| Crystal | Symmetry | Case | observed | Functional | Remark | Result |
|---|---|---|---|---|---|---|
| CoNi₂PtSi₄ | Pm, #6 | -1.2% biaxial strain parallel to (001) | - | r2SCAN | - | average volume per atom 12.4 Å^3/atom |
| Al₃InO₆ | R3̄, #148 | R3 ordering, 12% unlike pairs | - | PBEsol | - | average volume per atom 9.5 Å^3/atom |
| Mg₃S₄Zn | Cm, #8 | - | - | LDA | - | calculated minimum direct energy gap 2.650 eV |
| TiSnS2Se2 | P3m1 | - | - | MACE-MPA-0+D3(BJ) (machine-learned potential) | - | E_f -0.82 eV atom⁻¹ |
| CdZn3Te4 | P3m1 | - | - | PET-MAD-S 1.6 (machine-learned potential) | - | c44 16.90 GPa |
| CaO₉Sr₂Ti₃ | P4/mmm, #123 | - | - | r2SCAN | - | density ρ 4.733 g/cm3; mean NN distance 2.098 Å; a-axis lattice constant 3.889 Å; c-axis length 11.66 Å; average distance from the Ti site to its 6 nearest neighbors 1.944 Å |
| GeO₈SnZr₂ | Amm2, #38 | same cell size and shape as HfZr₂SnO₈ | - | PBEsol | - | calculated Eg 1.22 eV |
| SSeZn₂ | P3m1, #156 | - | - | GLLB-SC | - | calculated minimum direct energy gap 2.679 eV |
| InN₂Sc | R3̄m, #166 | under 6 GPa | - | PET-MAD-S 1.6+D3(BJ) (machine-learned potential) | - | average volume per atom 11.4 Å^3/atom |
| cubic InN | - | - | InN (F-43m): highest zone-centre phonon = 457 cm⁻¹ (film, Raman scattering) | PBE | without LO-TO splitting | ω_max(Γ) 436 cm⁻¹ |
| SiSn | Cm | -1% biaxial strain in the (010) plane | - | PET-OMAD-S (machine-learned potential) | - | E_strain 1.837 meV/atom; mean in-plane normal stress in the tension-positive convention -1.071 GPa |
| O₈Ti₃Zr | Cm, #8 | +2% biaxial strain parallel to (010) | - | PBEsol | - | a-axis lattice constant 10.76 Å; b lattice parameter 3.774 Å; c-axis length 7.802 Å; density ρ 4.069 g/cm3; mean NN distance 1.925 Å; distance from titanium to the closest atom in its first coordination shell 1.867 Å |
| NiPd₂PtSi₄ | Pm, #6 | - | - | PBE | - | near-Fermi-level density of states (DOS, window half-width ≈ 0.2 eV) 0.279 states/eV per atom |
| Ge₂S₅SbV | P3m1, #156 | - | - | r2SCAN+rVV10 | - | net magnetic moment μ 0.22 μB/atom |
| C₂CrTi | R3̄m, #166 | uniaxial strain ∥ [0001]: -3.6%, transverse dimensions constant | - | WC | - | near-Fermi-level density of states (DOS, window half-width ≈ 0.2 eV) 0.529 states/eV per atom; ⟨vF⟩ 2.854 10⁵ m/s |
| O₂SeY₂ | P3̄m1, #164 | +1% uniaxial deformation along [0001] | - | LAK | - | me* 0.67 mₑ |